In the lab, bulk SiO2 (P42/mnm) shows an optical gap of 8.75 eV (single crystal, 290 K, optical absorption threshold). The (001) surface plane of low cristobalite (silicon(IV) oxide) (d_slab = 8.6 Å) was studied in HSE06@PBE, where its calculated E_g^dir equals 5.707 eV.
The neutral H interstitial in indium monochloride (InCl) in Cmcm (supercell of 24 atoms, under indium-rich conditions) was studied in DFT (PBE) (remark: doubtful: it includes the strain energy of another functional's geometry), where its E_f equals 1.63 eV.
Within DFT (PBE), the (112̄0) surface plane of ordered Ga₀.₅Al₀.₅BN₂ in P3m1 (d_slab = 7.2 Å) is found to have an EA of 2.99 eV.
ordered In₀.₅Ga₀.₂₅Al₀.₂₅As₀.₂₅P₀.₇₅ in Pmm2 was studied in PET-OMat-S (machine-learned potential), where its bulk elastic modulus equals 64 GPa.
Within optB88-vdW, the (100) surface of CrCoCu in Imm2 (5.0 Å film) (remark: doubtful: it includes the strain energy of another functional's geometry) is found to have a specific surface energy of 2.77 J/m^2.
Ca2ZnN2 in I4/mmm was studied in DFT (PBEsol) (remark: doubtful), where its direction-averaged optical dielectric constant equals 6.453 and its directionally averaged long-wavelength refractive index equals 2.540.
The neutral O vacancy (next to 3 Sn) in ordered Sn₀.₇₅Si₀.₂₅O₂ in Cmmm (periodic cell with 24 atoms) was studied in DFT (PBE), where its mean radial shift ⟨Δr⟩ of the defect's first neighbours (negative if inward) equals -0.099 angstrom and its maximum host-atom displacement equals 0.174 angstrom.
Within DFT-LDA, the (010) surface plane of Ta₂NbCN₂ in Amm2 (d_slab = 4.6 Å) is found to have a density of states N(E) averaged over approximately E_F ± 0.2 eV of 0.982 states/eV per atom.
A substitutional Si impurity at the Al site (next to 3 Ag, 6 Al, 1 Ni and 1 Pt) in PtNiAg₂Al₆ in Cm (doped with 5.56% silicon) was studied in DFT-LDA, where its density of states N(E) averaged over approximately E_F ± 0.4 eV equals 0.235 states/eV per atom.
Within DFT (PBEsol), SrLiAl in P6₃/mmc (remark: doubtful) is found to have a density of states N(E) averaged over approximately E_F ± 0.4 eV of 0.717 states/eV per atom.
Experimentally, K2O (Fm-3m) has a volume of 22.22 Å³/atom (diffraction). antifluorite dipotassium monoxide was studied in r2SCAN meta-GGA, where its volume per atom equals 21.5 Å³/atom.
InGa5P3As3 in Cm was studied in GFN1-xTB (tight binding), where its volume per atom equals 23.4 Å³/atom.
Experimentally, LiGaS2 (Pna21) has a density of 2.94 g/cm³ (calculated X-ray density). Within DFT (PBEsol), lithium gallium disulfide (LiGaS₂) in R3m is found to have a lattice constant a of 3.791 angstrom, a lattice constant c of 19.26 angstrom, a volumetric mass density of 2.926 g/cm^3 and an average nearest-neighbor distance around S (CN = 4) of 2.354 angstrom.
Experimentally, the (110) surface of InSb (F-43m) has an electron affinity of 4.59 eV (single crystal, (110) face, photoelectric threshold minus gap). Within r2SCAN meta-GGA, the (110) surface plane of indium monoantimonide (InSb) (d_slab = 14.1 Å) is found to have an EA of 3.94 eV.
Within PW91, TiNbB₂ in Pmn2₁ is found to have a density of states N(E) averaged over approximately E_F ± 0.2 eV of 0.389 states/eV per atom.
A freestanding sheet of NiGaS₂BrCl was studied in DFT (PBEsol), where its E_f equals -0.61 eV/atom.
Within SevenNet-0 (machine-learned potential), the (110) surface plane of MnCuInAl in P4mm (d_slab = 6.3 Å) is found to have a specific surface energy of 0.95 J/m^2.
Sc substituting for V in Hf2VTiSi4 in Pm (1 in 4) was studied in r2SCAN meta-GGA, where its density of states N(E) averaged over approximately E_F ± 0.4 eV equals 0.388 states/eV per atom.
Measurements on bulk HfO2 (monoclinic, P21/c) find a smallest direct gap of 5.61 eV (powder, 300 K, diffuse reflectance). The (010) surface plane of monoclinic hafnium(IV) oxide (d_slab = 5.2 Å) was studied in HSE06 hybrid DFT, where its calculated E_g^dir equals 3.100 eV.
Within PBE+D3, the (100) surface plane of strontium hydride bromide (SrHBr) in P4/nmm (d_slab = 8.4 Å) is found to have an ionization potential (IP) of 5.60 eV.
Pd5PtGe3 in Amm2 was studied in DFT (PBEsol), where its lattice constant a equals 3.485 angstrom, its length of lattice vector b equals 11.51 angstrom, its lattice constant c equals 6.660 angstrom, its volumetric mass density equals 11.75 g/cm^3, its average nearest-neighbour interatomic distance equals 2.515 angstrom and its smallest interatomic separation equals 2.461 angstrom.
Within vdW-DF-cx, Zr substituting for Sc in ScBiFe2O6 in R3 (1 in 4) (remark: not the ground state) is found to have a density of states N(E) averaged over approximately E_F ± 0.4 eV of 0.318 states/eV per atom, a spin polarization near the Fermi level of -43.28 %, a total magnetic moment per cell of 38.99 μ_B and a maximum site-projected spin moment of 3.979 μ_B.
A substitutional In impurity at the Mo site (site 1 of 2) in ordered W₀.₂₅Mo₀.₇₅Se₂ in P6̄m2 (1/9 substitution) was studied in rev-vdW-DF2 (remark: doubtful: the moment doesn't fit the electron count, so bands are partly filled on this k-mesh), where its calculated E_gap (HOMO-LUMO) equals 0.000 eV.
Within DFT (PBE), YInScAlN4 in Cm is found to have an effective mass of electrons of 0.26 mₑ.
The (112̄0) surface plane of 3R-LaCuO₂ (d_slab = 3.9 Å) was studied in DFT (PBE), where its average nearest-neighbour interatomic distance equals 1.911 angstrom, its film thickness t from the outermost nuclear positions equals 1.790 angstrom and its smallest interatomic separation equals 1.798 angstrom.
Measurements on NbPS (Immm) find a volume of 16.08 Å³/atom (diffraction). Within DFT (PBE), NbPS in Immm is found to have a volume per atom of 16.3 Å³/atom.
Ti₃Sb in Pm3̄n was studied in SCAN, where its density of states N(E) averaged over approximately E_F ± 0.4 eV equals 1.383 states/eV per atom.
A substitutional Ga impurity at the Al site in aluminium nitride (AlN) (doped at 1 in 36, biaxially strained by +2.4% in the (0001) plane) was studied in SevenNet-l3i5+D3(BJ) (machine-learned potential), where its energy of substitution equals 1.87 eV.
A substitutional Au impurity at the Fe site in a sheet of iron monosulfide (FeS) (doped with 5.56% gold) was studied in DFT (PBE), where its E_vac − E_F equals 4.79 eV.
Neutral interstitial Pt in PtCo₂Si₆ in Immm (periodic cell with 36 atoms) was studied in r2SCAN meta-GGA, where its density of states N(E) averaged over approximately E_F ± 0.4 eV equals 0.207 states/eV per atom.
Within DFT (PBEsol), TaVH in Cm is found to have a density of states N(E) averaged over approximately E_F ± 0.4 eV of 0.618 states/eV per atom.
Pb₃S₂Se in Immm was studied in DFT (PBEsol), where its lattice constant a equals 4.218 angstrom, its length of lattice vector b equals 5.978 angstrom, its lattice constant c equals 12.66 angstrom, its volumetric mass density equals 7.954 g/cm^3, its average nearest-neighbour interatomic distance equals 2.955 angstrom and its smallest interatomic separation equals 2.944 angstrom.